DFT results

GGA-PBEsol predicts that Fe2CoPtNi4 in Pmm2 (+1.5% [010] uniaxial strain) has a net magnetic moment μ of 1.3 μB/atom.
PBE+D3(BJ) predicts that SiSe2 (silicon(IV) selenide) in Ibam (-2.4% [001] uniaxial strain) has a calculated Eg (direct) of 1.719 eV.
DFT-LDA predicts that ordered Ba0.5Ca0.5TiO3 in Amm2 has a me* of 0.65 m_0.
r²SCAN predicts that TaV2CN2 in Amm2 (fixed TaW2CN2 cell) has a near-Fermi-level density of states (DOS, window half-width ≈ 0.2 eV) of 0.667 states/eV per atom.
r²SCAN predicts that a 2D sheet of WSSe (remark: without LO-TO splitting) has a highest-frequency Γ mode without LO–TO splitting of 419 1/cm.
GGA-PBEsol predicts that a 2D sheet of GaTeCl has an ionization potential of 6.5 eV.
r²SCAN gives ordered InP0.5Sb0.5 in Cm a near-Fermi-level density of states (DOS, window half-width ≈ 0.2 eV) of 0.395 states/eV per atom.
GFN1-xTB (tight binding) gives Ge5C in P-62m (-1% equibiaxial strain in (0001)) a near-Fermi-level density of states (DOS, window half-width ≈ 0.4 eV) of 0.056 states/eV per atom, an E_strained − E_unstrained of 2.409 meV/atom and a direction-averaged in-plane stress σip (positive for tension) of -2.020 GPa.
MACE-MPA-0 (machine-learned potential) predicts that Fe2RuPd in P4/mmm (remark: not the ground state; without LO-TO splitting) has a highest-frequency Γ mode without LO–TO splitting of 208 1/cm.
GGA-PBEsol predicts that HGaO2 in P2_13 has a volume of 7 Å³/atom. As measured, HGaO2 (Pnma) has a volume of 8.22 Å³/atom (293 K, diffraction).
GGA-PBEsol predicts that Fe4PtNi3 in P4/mmm (sheared by +4.5% between the [001] and [110] axes) has an average nearest-neighbor distance of 2.462 angstrom, a smallest first-neighbour distance of nickel of 2.440 angstrom and a maximum distance from Ni to its first-shell neighbors of 2.631 angstrom.
GGA-PBE gives ordered Sn0.0625Ge0.0625Si0.875 in P-42m (+1.6% biaxial (001) strain at constant perpendicular cell length) an E_strained − E_unstrained of 6.188 meV/atom and a direction-averaged in-plane stress σip (positive for tension) of 2.860 GPa.